Measurements on unstrained Mn3TeO6 (R-3) find a band gap of 2.6 eV (powder, UV-vis diffuse reflectance). At the PBEsol level, rhombohedral trimanganese tellurate in R-3 (under biaxial strain of -2.25% in the (11-20) plane, other dimensions fixed) (remark: not the ground state) shows a calculated band-gap energy of 0.00 eV. When RuSi2 (phase not stated) is measured, the formation enthalpy is -16 kcal/mol (298 K). According to PBE, tetragonal RuSi2 in I4/mmm has an enthalpy of formation of -0.23 eV atom⁻¹. According to PBE+D3(BJ), trigonal Mo2SSe2Te in P3m1 (at 4 gigapascals) has an average volume per atom of 18.9 Å³ per atom. According to PBEsol, Pt4Ge3Si3 in Pm has a calculated band-gap energy of 0.00 eV. At the PET-OMat-S (machine-learned potential) level, hexagonal Cd2Li in P6/mmm (cell parameters taken from LiAg2) (remark: without LO-TO splitting) shows a top zone-centre optical mode of 262 1/cm. According to PBEsol, antiperovskite PbCa3O in Pm-3m (remark: doubtful) has a lowest zone-centre optic mode frequency (negative when imaginary) of 99.21 1/cm. According to BLYP, tetragonal Zn2BaPAs in P4mm has a calculated band-gap energy of 0.00 eV. According to PBEsol, orthorhombic TaZrSi4 in F222 (under uniaxial strain of +3% in the [001] direction) has a lattice parameter a of 4.892 Å, a unit cell dimension b of 8.392 Å, a lattice parameter c of 9.034 Å, a crystallographic density Dx of 6.886 g/cm³, an avg. NN distance rNN of 2.631 Å and a shortest Zr–neighbor distance in the first coordination shell of 2.685 Å. At the PBE level, monoclinic GaFe2Sb in P2_1 (-1.6% equibiaxial strain in (001)) shows a net magnetization of 0.62 μB/atom. In experiments on ZrSiO4 (I41/amd), the volume is 10.97 Å³/atom (diffraction). At the PET-OMAD-S (machine-learned potential) level, orthorhombic zirconium(IV) silicate in Pmma shows an average volume per atom of 23.0 Å³ per atom. According to r2SCAN, hexagonal ZnMn2Cs3F9 in P6_3/mmc has a highest spin moment of any atom of 4.610 μB. According to r2SCAN, trigonal Mo2NbTaC2 in P3m1 (P3m1 ordering, 40% unlike pairs) has a calculated band-gap energy of 0.00 eV. At the HSE06 level, tetragonal HgCdK2Cl6 in P4/mmm shows a calculated direct band gap of 2.968 eV. According to PBE, orthorhombic PtPdCoMn in Pmm2 (cell parameters taken from MnCoPdNi) has an avg. NN distance rNN of 2.598 Å and a ⟨d⟩ from the Pt site to its 12 NNs of 2.626 Å. At the vdW-DF2 level, tetragonal Hg2SSe in P-4m2 shows a lowest zone-centre optic mode frequency (negative when imaginary) of 26.87 1/cm. At the PBEsol level, Hf2TiVO8 in P2 (+1.2% uniaxial strain along [010]) shows a highest spin moment of any atom of 0.935 μB, a ΔE vs. the undeformed cell of 0.830 meV/atom and a uniaxial stress (tension positive) of 1.762 GPa.